DFT results

## NbClF3 (C2/m)
evGW0 results
computed band gap E_g: 4.11 eV

## Fr4Sn2S5 (Cmc21)
HSE06 hybrid DFT results
computed band gap E_g: 2.93 eV

## ordered In0.5Al0.5Cl2 (Pnma)
r²SCAN+rVV10 results
computed band gap E_g: 4.24 eV

## CaY2ThTe6 (P21/m)
HSE06 hybrid DFT results
computed band gap E_g: 1.68 eV

## Cs2LiTlF6 (Fm-3m)
HSE06 hybrid DFT results
computed band gap E_g: 5.53 eV

## ordered Rb1.5Na0.5Se (Ibam)
HSE06 hybrid DFT results
computed band gap E_g: 2.74 eV

## PbYVWO8 (I-4)
r2SCAN meta-GGA results
computed band gap E_g: 2.81 eV

## alpha-NiS (P63/mmc)
HSE06 hybrid DFT results
computed band gap E_g: 2.14 eV
measured: band gap = 0.15 eV (hexagonal NiAs-type, low-temperature phase, single crystal, optical reflectivity)

## BaYCuTe3 (Cmcm)
DFT (PBE) results
computed band gap E_g: 0.56 eV

## CuCdBS3 (C2)
HSEsol results
computed band gap E_g: 2.44 eV

## CuGa2I7 (P1)
HSE06 hybrid DFT results
computed band gap E_g: 2.89 eV

## orthorhombic CrVO4 (Cmcm)
HSE06 hybrid DFT results
computed band gap E_g: 3.73 eV
measured: optical gap = 2.62 eV (from a Tauc plot for direct transitions, at room temperature, by optical absorption, on a pressed polycrystalline pellet)

## La2MgZrO6 (P21/c)
DFT (PBE) results
computed band gap E_g: 4.20 eV

## Sc7Cl10 (C2/m)
r2SCAN meta-GGA results
computed band gap E_g: 0.00 eV

## wulfenite (PbMoO4) (I41/a)
HSE06 hybrid DFT results
computed band gap E_g: 3.75 eV

## RbAu4Ge4 (I4/m)
r2SCAN meta-GGA results
computed band gap E_g: 0.00 eV